r²SCAN0 run on K2GeF6 in P-3m1 finished: volume = 14 Å³ per atom; vs experiment: volume 14.13 Å³/atom (diffraction)
r²SCAN+rVV10 run on monoclinic Al1 Na1 Ni2 O6 in #13 finished: formation energy = -1.8 eV per atom
LAK run on tetragonal Ba1 Cs1 Mg3 P3 in #129 finished: calculated band gap = 1.5 eV
r²SCAN run on orthorhombic Mg1 O5 in #25 finished: density = 2.20 g/cm³, energy above competing phases = 390 meV/atom, cohesive energy = 3.27 eV/atom, states at Fermi level = 0.11 per eV per atom
PBE+U run on rhombohedral Li1 Mn2 O6 Re1 in #146 finished: density = 5.87 g/cm³
PBE run on tetragonal Mg1 Ni2 Sb2 V1 in #122 finished: volume = 18 Å³ per atom
r²SCAN+rVV10 run on triclinic CuSeO4·H2O in #2 finished: bulk modulus = 45 GPa
r²SCAN+rVV10 run on tetragonal Cu1 F6 Ni1 Tl2 in #127 finished: volume = 14 Å³ per atom
r²SCAN run on Ni3TeI5 in P31m finished: largest atomic moment = 1.35 μB, magnetisation = 0.00 T, lead of parallel spins over the best other order = -11.5 meV per magnetic atom
PBE run on tetragonal Al2 Ga1 Os1 in #136 finished: formation energy = -0.4 eV per atom
PBE run on hexagonal Gd1 Pd1 Zn1 in #189 finished: formation energy = -0.7 eV per atom
HSE06 run on tetragonal Li3 P1 S4 in #121 finished: calculated least direct gap = 4.03 eV
PBE run on monoclinic K4 Li1 Sn3 Tl1 in #9 finished: volume = 38 Å³ per atom
PBE run on rhombohedral B1 Nb2 S2 in #166 finished: formation energy = -0.8 eV per atom
r²SCAN+U+rVV10 run on Fe3O2Br5 in Cm finished: largest atomic moment = 3.50 μB, magnetisation = 0.00 T, lead of parallel spins over the best other order = -271 meV per magnetic atom
PBE run on orthorhombic Cs2 F1 Fe1 O2 in #20 finished: largest atomic moment = 3.18 μB, magnetisation = 0.00 T, lead of parallel spins over the best other order = -593 meV per magnetic atom
PBE run on orthorhombic Cs1 Te6 U2 in #71 finished: largest atomic moment = 2.11 μB, magnetisation = 0.14 T, size of the spin polarisation at Fermi level = 92 %, lead of parallel spins over the best other order = 0.0 meV per magnetic atom
HSE06 run on trigonal Ca2 I6 Th1 in #156 finished: calculated band gap = 0.0 eV
r²SCAN run on rhombohedral Li1 O3 Tc1 in #161 finished: formation energy = -1.8 eV per atom
r²SCAN run on β-BaZn2P2 finished: magnetic moment = 0.0 μB per atom
r²SCAN run on tetragonal Pb2 Pd1 in #140 finished: bulk modulus = 74 GPa
r²SCAN run on HgMn2O4 in I41/amd finished: magnetic moment = 0.0 μB per atom
r²SCAN+rVV10 run on hexagonal B1 F3 Mg3 O3 in #176 finished: formation energy = -3.4 eV per atom
PBE run on hexagonal Au1 Ge1 Lu1 in #186 finished: formation energy = -0.8 eV per atom